Computed values

| Formula | Space group | System | Theory | Remark | Result | observed |
|---|---|---|---|---|---|---|
| MgZn2O3 | Imm2 | at 20 GPa | r²SCAN | - | hole mass (harmonic mean over directions) 0.841 m_e | - |
| corundum-type indium oxide | - | under +3% shear between [1-100] and [0001] | r²SCAN+D3(BJ) | - | energy relative to the unstrained cell 2.376 meV/atom; shear stress 1.994 GPa | - |
| CaMg5SnGeO2 | Amm2 | - | r²SCAN | - | computed band gap 0.00 eV | - |
| molybdenum sulfide selenide (MoSeS) | C2/m | +1% biaxial strain parallel to (100) | PBE+D3(BJ) | - | volume 18.9 Å³ per atom | - |
| PtZrSSe3 | - | freestanding sheet, in-plane εxx = εyy = -0.75% | GGA-PBE | - | energy relative to the unstrained cell 1.295 meV/atom; mean in-plane stress, positive in tension -0.627 N/m | - |
| TlInSSe | P4/mmm | - | r²SCAN+D3(BJ) | - | density of states within about 0.2 eV of the Fermi level 0.473 states/eV per atom; mean Fermi velocity 7.452 10⁵ m/s | - |
| NaAgTe | Pnma | at 8 GPa | GGA-PBE | - | hole mass (harmonic mean over directions) 0.246 m_e | - |
| A15 Zr3Sn | - | - | SevenNet-0 (machine-learned potential) | - | formation energy -0.36 eV per atom | - |
| SnTi2O6 | C222 | - | rigid-ion Morse (force field) | without LO-TO splitting | highest zone-center phonon 947 cm⁻¹ | - |
| indium (In) | R-3m | - | r²SCAN | - | density of states within about 0.4 eV of the Fermi level 0.417 states/eV per atom | - |
| Rb2GeSe3 | C2/m | +1.5% biaxial strain in the (001) plane | LDA | - | hole mass (harmonic mean over directions) 1.708 m_e | - |
| Ga2TeSe | Cm | - | LDA | - | electron effective mass 0.08 electron masses | - |
| Cd8Se3Te5 | Pm | - | MACE-MPA-0+D3(BJ) (machine-learned potential) | - | volume 32.7 Å³ per atom | - |
| anatase HfO2 | I41/amd | - | GGA-PBE | without LO-TO splitting | highest zone-center phonon 631 cm⁻¹ | HfO2 (P21/c): highest zone-centre phonon = 773 cm⁻¹ (Raman scattering) |
| RuCu | P-6m2 | - | LDA | - | density of states within about 0.2 eV of the Fermi level 1.300 states/eV per atom; mean Fermi velocity 3.533 10⁵ m/s | - |
| CuInC2O6 | R-3 | under 1.5 GPa | GGA-PBEsol | - | lattice constant a 4.778 Å; lattice constant c 15.42 Å; density 4.876 g/cm³; mean distance to the nearest neighbour 1.473 Å; shortest distance from C to its first shell of neighbours 1.296 Å; longest distance from C to its first shell of neighbours 1.296 Å | - |